Computed values

Q: What does HSE06 give for the ordered Hf0.5Ti0.5S2(010) surface (space group Cmmm, orthorhombic) (16.8 Å thick film)?
A: The calculated VBM–CBM gap is 1.0 eV.

Task: estimate the HSE06@PBE result for the (110) surface of CaMgGe (space group F-43m) (14.4 Å film).
Answer: calculated VBM–CBM gap 1.1 eV

Q: What does PBEsol give for the mercury(II) sulfate(100) surface (space group Pmn21, orthorhombic) (9.8 Å thick film)?
A: The calculated VBM–CBM gap is 1.5 eV.
When bulk HgSO4 (Pmn21) is measured, the band gap is 4.13 eV (298 K, UV-Vis-NIR transmittance).

Task: estimate the r²SCAN+D3(BJ) result for the SnSi4CGe4(100) surface (space group Imm2, orthorhombic) (5.7 Å thick film).
Answer: calculated VBM–CBM gap 0.0 eV

Task: estimate the PBEsol result for Mg2CdO3 (space group Immm, orthorhombic).
Answer: calculated VBM–CBM gap 1.7 eV

Q: What does PBE give for ordered Ge0.5Si2.5N4 (space group Pm, monoclinic)?
A: The calculated VBM–CBM gap is 3.8 eV.

Q: What does HSE06@PBE give for the Mg3Zn3SSe5(010) surface (space group Cm, monoclinic) (18.5 Å thick film)?
A: The calculated VBM–CBM gap is 2.9 eV.

Task: estimate the HSE06@PBE result for a 2D sheet of In2GaSe3 (space group Cm, monoclinic) (N = 2 layers).
Answer: calculated VBM–CBM gap 1.7 eV

Q: What does PBE+D3 give for the beta-LiPb(110) surface (space group Pm-3m, cubic) (7.4 Å thick film)?
A: The calculated VBM–CBM gap is 0.0 eV.

Q: What does HSE06@PBE give for GaAl4P4As (space group Cm, monoclinic)?
A: The calculated VBM–CBM gap is 2.2 eV.

Q: What does HSEsol give for the (11-20) surface of MgCdS2 (space group R3m) (8.1 Å film)?
A: The calculated VBM–CBM gap is 3.4 eV.

Q: What does PW91 give for hexagonal close-packed palladium?
A: The calculated VBM–CBM gap is 0.0 eV.
Experimentally, Pd (Fm-3m) has a band gap of 0 eV (a metal, no gap).

Task: estimate the HSE06@PBE result for the ordered Al0.5Ga0.5As(010) surface (space group Cm, monoclinic) (11.9 Å thick film).
Answer: calculated VBM–CBM gap 2.0 eV

Q: What does HSE06@PBE give for the (100) surface of Ga4AlP5 (space group Imm2) (5.8 Å film)?
A: The calculated VBM–CBM gap is 1.2 eV.

Task: estimate the MS2 result for ordered Ge0.5Si0.5O2 (space group Cmmm, orthorhombic).
Answer: calculated VBM–CBM gap 3.6 eV

Q: What does PBE give for SnPb2SiO8 (space group P2, monoclinic)?
A: The calculated VBM–CBM gap is 0.0 eV.

Task: estimate the WC result for Ba2ZrPbO6 (space group P4/mmm, tetragonal).
Answer: calculated VBM–CBM gap 0.4 eV

Task: estimate the LDA result for BAlPSb (space group R3m, rhombohedral).
Answer: calculated VBM–CBM gap 0.7 eV

Task: estimate the PBE result for the (10-11) surface of PtAs2 (space group P-3m1) (15.7 Å film).
Answer: calculated VBM–CBM gap 0.0 eV
Measurements on bulk PtAs2 (Pa-3) find a band gap of 0.55 eV.

Task: estimate the LDA result for the (001) surface of θ-CuGa2 (space group P4/mmm) (11.5 Å film).
Answer: calculated VBM–CBM gap 0.0 eV

Task: estimate the HSE06 result for elemental silicon.
Answer: calculated VBM–CBM gap 1.2 eV
When it is measured, the band gap is 1.1 eV (bulk).

Q: What does PBE give for the (11-20) surface of Ga5Sb4Bi (space group R3m) (4.4 Å film)?
A: The calculated VBM–CBM gap is 0.9 eV.

Q: What does r²SCAN+D4 give for wurtzite magnesium telluride?
A: The calculated VBM–CBM gap is 3.2 eV.
Experiment gives it a band gap of 3.49 eV (β, wurtzite, direct).

Task: estimate the LAK result for In2Ga2PAs3 (space group Pmm2, orthorhombic).
Answer: calculated VBM–CBM gap 0.7 eV

Task: estimate the LDA result for the IrSi2(111) surface (space group Fm-3m, cubic) (16.4 Å thick film).
Answer: calculated VBM–CBM gap 0.0 eV

Task: estimate the PBEsol result for a (100) slab of PdNiInSb (approximately 7 Å thick, indexed in the ordered unit cell, with Sn on the outermost In sites).
Answer: calculated VBM–CBM gap 0.0 eV

Task: estimate the LDA result for ordered Ga0.75In0.25N (space group Cm, monoclinic).
Answer: calculated VBM–CBM gap 0.9 eV
Experiment gives Ga0.75In0.25N (alloy, wurtzite, P63mc) a band gap of 2.71 eV (film, spectroscopic ellipsometry).

Task: estimate the PBEsol result for a (001) slab of MoCo2B4 (around 12 angstroms thick, outermost cobalt swapped out for nickel).
Answer: calculated VBM–CBM gap 0.0 eV

Task: estimate the PBEsol result for the tin ditelluride(001) surface (space group Pa-3, cubic) (7.5 Å thick film).
Answer: calculated VBM–CBM gap 0.5 eV

Q: What does PBEsol give for the hcp cobalt metal(0001) surface (15.9 Å thick film)?
A: The calculated VBM–CBM gap is 0.0 eV.
Experiment gives bulk Co (P63/mmc) a band gap of 0 eV (a metal, no gap).

Q: What does PBE give for WReO6 (space group P4/mmm, tetragonal)?
A: The calculated VBM–CBM gap is 0.0 eV.

Q: What does HSE06@PBE give for silicon dioxide (space group P6422, hexagonal)?
A: The calculated VBM–CBM gap is 7.4 eV.
When SiO2 (phase not stated) is measured, the band gap is 9.0 eV (indirect).